Calculations on PbTi2ZrS6 in P4/mmm with DFT (PBEsol) yield a formation energy of -0.87 eV/atom.
With MACE-MPA-0+D3(BJ) (machine-learned potential), we obtain for cubic perovskite CaSnO3 a formation energy of -2.35 eV/atom.
With r2SCAN meta-GGA, we obtain for Co3PtNi8 in C2/m (remark: doubtful: it includes the strain energy of another functional's geometry) a formation energy of -0.01 eV/atom.
With r2SCAN meta-GGA, we obtain for Cu2ZnSnS4 in I-4 a formation energy of -0.58 eV/atom. In the lab, it shows a formation enthalpy of -467.6 kJ/mol.
Calculations on AlBP2 in Pmma with PET-OMAD-S (machine-learned potential) (remark: doubtful: it includes the strain energy of another functional's geometry) yield a formation energy of 0.19 eV/atom.
Calculations on Al2B4N3As3 in P3m1 with r2SCAN meta-GGA (remark: doubtful: it includes the strain energy of another functional's geometry) yield a formation energy of 0.20 eV/atom.
Calculations on BiSbSeTe2 in R3m with r2SCAN+D4 (remark: doubtful: it includes the strain energy of another functional's geometry) yield a formation energy of -0.26 eV/atom.
Calculations on GaAgTe2 in P-421m with DFT (PBE) yield a formation energy of -0.07 eV/atom. As measured, GaAgTe2 (I-42d) has a formation enthalpy of -140.2 kJ/mol, or -0.3633 eV/atom.
With PBE+D3, we obtain for InGaSe2 in P63mc a formation energy of -0.54 eV/atom.
Calculations on SnReTe4 in P-6m2 with PET-MAD-S 1.6 (machine-learned potential) (remark: doubtful: it includes the strain energy of another functional's geometry) yield a formation energy of 0.20 eV/atom.
With DFT-LDA, we obtain for Na2Li2AsBr in R3m a formation energy of -0.94 eV/atom.
Calculations on CuPt-ordered InGaP2 in R3m with revPBE (remark: doubtful: it includes the strain energy of another functional's geometry) yield a formation energy of -0.31 eV/atom.
With optB88-vdW, we obtain for W2Se3Te in Cm a formation energy of -0.38 eV/atom.
Calculations on Cs4RhCuC4 in P-3m1 with DFT (PBE) yield a formation energy of 0.07 eV/atom.
Calculations on In2AsSb in P3m1 with DFT (PBEsol) yield a formation energy of -0.10 eV/atom.
With DFT (PBEsol), we obtain for PbCdSe2 in Pmn21 (remark: doubtful: it includes the strain energy of another functional's geometry) a formation energy of -0.37 eV/atom.
Calculations on MoWS6 in P4mm with DFT (PBEsol) yield a formation energy of -0.06 eV/atom.
Calculations on cubic PbHfO3 with MACE-MPA-0 (machine-learned potential) yield a formation energy of -2.71 eV/atom.
With PET-OMat-S (machine-learned potential), we obtain for CrReS4 in P2/m a formation energy of -0.39 eV/atom.
Calculations on TaCu in R-3m with DFT (PBE) yield a formation energy of 0.27 eV/atom.
With DFT (PBE), we obtain for beta-Ge3N4 (initial structure: P63) (remark: doubtful) a formation energy of 0.01 eV/atom. Measurements on Ge3N4 (phase not stated) find a formation enthalpy of -15.1 kcal/mol (298 K).
With DFT (PBE), we obtain for K4Sb3Br3 in Cm a formation energy of -1.06 eV/atom.
With DFT (PBEsol), we obtain for AlGaMgO4 in R3m (remark: doubtful: it includes the strain energy of another functional's geometry) a formation energy of -2.44 eV/atom.
Calculations on Cd6As3P in R-3m with DFT (PBEsol) yield a formation energy of 0.13 eV/atom.